Simulation summary

Calculations on the (10-11) surface of IrTe2 (P-3m1) (8.6 Å film) with LDA yield a work function of 5.03 eV. When IrTe2 (P-3m1) is measured, the work function is 5.3 eV (single crystal, (001) face, 298 K, photoemission secondary-electron edge).
With r²SCAN, we obtain for Na₂HgO₂ (I4/mmm) (remark: doubtful: it includes the strain energy of another functional's geometry) a ΔHf of -1.22 eV atom⁻¹.
Calculations on C incorporated on the N sublattice in AlN (aluminum nitride) (on 1 of 18 sublattice sites) with PBE0 yield a calculated widest band gap in the vicinity of the Fermi level of 3.318 eV, a calculated E_gap (HOMO-LUMO) of 2.280 eV, a total magnetization of the cell of 1 Bohr magnetons and a largest local magnetic moment (spin contribution) of 0.316 Bohr magnetons. In experiments on undoped AlN (wurtzite, P63mc), the band gap is 6.2 eV (300 K, direct).
With PBEsol, we obtain for a (11-20)-oriented NbWCN surface (P3m1) (8.7-Å-thick slab) a calculated energy gap of 0.00 eV.
With LDA, we obtain for MgZnO2 (P4/mmm) a cell volume per atom of 9.2 Å^3/atom.
With LDA, we obtain for Cd₃ZnSe₄ (Pmm2) a ΔHf of -0.56 eV atom⁻¹.
Calculations on ZrSnS4 (Imma) with r²SCAN yield a CBM effective mass of 0.27 m₀.
With LDA (VWN), we obtain for a nanosheet of InTe (indium monotelluride) (P-6m2) (layer count 1) a harmonic mean of the directional hole effective masses of 3.565 m₀.